DFT results

Sn3Se4 (C2/m) was studied in MACE-MPA-0 (machine-learned potential), where its lowest optical phonon frequency at Γ (imaginary shown as negative) equals 44.87 cm-1.
The (110) facet of MgSc2Hf (P4/mmm, No. 123) (4.5 Å thick film) was studied in r2SCAN, where its work function equals 3.34 eV.
Within AM05, an Ag_W center in WAlO4 (Cmmm, No. 65) (1 out of 4) (remark: doubtful: it includes the strain energy of another functional's geometry) is found to have a ΔE_sub of 5.39 eV.
Within PBEsol+SOC, BaSrLa2CoTe2O12 (R3, No. 146) is found to have a largest on-site spin moment of 2.549 μ_B and a largest single-atom μ_orb (magnitude) of 0.160 μ_B.
Within PBEsol, a Pb_Sb center in Zr5RuSb3 (P63/mcm, No. 193) (1 out of 12) is found to have a ΔE_sub of 0.75 eV.
Within r2SCAN, a neutral P-on-Sb antisite in Al7P6Sb (R3) (56-atom cell) is found to have a theoretical largest gap near EF of 1.779 eV and a theoretical E_gap (HOMO-LUMO) of 1.779 eV.
An Au_Cr center in L12-ordered CrPt3 (25% Au substitution) was studied in WC, where its DOS within ~0.4 eV of EF equals 1.144 states/eV per atom, its spin polarization near the Fermi level equals 45.00 %, its M_tot per cell equals 6.899 μ_B and its largest on-site spin moment equals 2.373 μ_B.
A Se_S center (site 1 of 3) in Cu2GeS3 (Fdd2, No. 43) (1 out of 12) was studied in AM05, where its theoretical E_gap (HOMO-LUMO) equals 0.043 eV.
InAl8 (I4/mmm) was studied in r2SCAN+SOC (remark: doubtful), where its DOS within ~0.4 eV of EF equals 0.417 states/eV per atom.
Ba2NH (R3m, No. 160) was studied in B3LYP, where its theoretical largest gap near EF equals 2.785 eV and its theoretical E_gap (HOMO-LUMO) equals 2.785 eV.
Within r2SCAN, the (001) facet of VCr2 (I4/mmm, No. 139) (17.2 Å thick film) (remark: doubtful) is found to have a theoretical Eg of 0.00 eV.
Hf3S5Te (P31m, No. 157) was studied in r2SCAN+D3(BJ), where its unit cell dimension a equals 6.379 Å and its unit-cell edge length c equals 6.232 Å.
The (0001) facet of Bi2Se3 (R-3c, No. 167) (6.5 Å thick film) was studied in GLLB-SC, where its theoretical lowest direct band-gap energy E_dir equals 1.832 eV. Measurements on Bi2Se3 (layered, ambient-pressure phase, R-3m) find a band gap of 0.16 eV (optical).
Within r2SCAN, the (100) facet of AuSn5Sb4 (I4/mmm, No. 139) (6.4 Å thick film) is found to have a work function of 4.53 eV.
Within PBEsol, In substituting for Ga in CuGa2AsS2 (I-4m2) (1 in 10) is found to have a unit cell dimension a of 3.855 Å, a unit-cell edge length c of 16.19 Å, a mean dopant–neighbour distance over the 4 closest atoms of 2.534 Å and a per-atom volume change ΔV/V0 of 1.637 %.
An atomically thin sheet of Zr3VSe8 (R-3m, No. 166) (1-layer-thick film) was studied in r2SCAN+D3(BJ), where its work function equals 5.92 eV.
Within r2SCAN, the (001) facet of Ca4PtAu (C2/c, No. 15) (8.2 Å thick film) is found to have a work function of 2.91 eV.
Within r2SCAN+D3(BJ), an atomically thin sheet of Sb2STe2 (R-3m, No. 166) (1-layer-thick film) is found to have a ΔHf of -0.15 eV/atom.
Within r2SCAN, the (100) surface of Ir2Zn2B (P4/mbm) (11.3 Å film) is found to have a surface energy per unit area of 2.45 J/m2.
An atomically thin sheet of CoCl3 (P-31m, No. 162) (N = 2 layers) was studied in HISS, where its VBM depth below vacuum equals 8.87 eV.
An atomically thin sheet of MgSc2Br6 (C2/m, No. 12) (N = 2 layers) was studied in N12, where its work function equals 3.64 eV.
Within WC, the (110) facet of TiSnS4 (Imma, No. 74) (5.0 Å thick film) is found to have an electron affinity of 5.18 eV.
The (110) facet of ordered RuGe0.5Si0.5 (Fm-3m, No. 225) (8.4 Å thick film) was studied in HSE06 (remark: doubtful: it includes the strain energy of another functional's geometry), where its surface energy per unit area equals 1.70 J/m2.
SrCu2Se2 (P-3m1, No. 164) was studied in PET-OMat-S+D3(BJ) (machine-learned potential), where its atomic volume equals 20.3 Å³ per atom.